Calculated properties

Hg2ZnTe3 [C2]
functional: DFT (PBEsol)
calculated band gap: 0.3 eV

ZrSSe, nanosheet
functional: MS2
calculated band gap: 1.0 eV

TaSnSe4 [P-3m1], +3% biaxial strain in the (0001) plane
functional: DFT (r2SCAN)
calculated band gap: 0.0 eV

TiSe2, nanosheet, isotropic in-plane strain of +2.4%
functional: GFN1-xTB (tight binding)
remark: doubtful: so small a gap may close between the k-points
calculated band gap: 0.0 eV

Ti2NbTa2C5 [R3m], ε = -2.25% along [0001], all other strain components zero
functional: DFT (PBEsol)
calculated band gap: 0.0 eV

cubic KNbO3, uniaxially strained by -1.2% along [111]
functional: DFT (PBEsol)
calculated band gap: 1.5 eV

PbCdS2 [P3m1], at 4 GPa
functional: PBE0@PBE
calculated band gap: 2.2 eV

inverse perovskite LiBaH3
functional: PBE0@PBE
calculated band gap: 3.9 eV

CuAlCl4 [P2/m], uniaxially strained by +1.2% along [100]
functional: hybrid DFT (HSE06)
calculated band gap: 3.6 eV
experiment: unstrained CuAlCl4 (P-42c): optical gap = 4.3 eV (powder, diffuse reflectance edge)

ordered InSe0.5S0.5 [R3m]
functional: HSE06@PBE
calculated band gap: 1.0 eV

B-Ta2O5, +0.75% biaxial strain parallel to (010)
functional: DFT (r2SCAN)
calculated band gap: 3.5 eV
experiment: unstrained Ta2O5 (phase not stated): band gap = 4.2 eV (300 K)

ZrVIrSi2 [I-4m2]
functional: DFT (PBEsol)
calculated band gap: 0.0 eV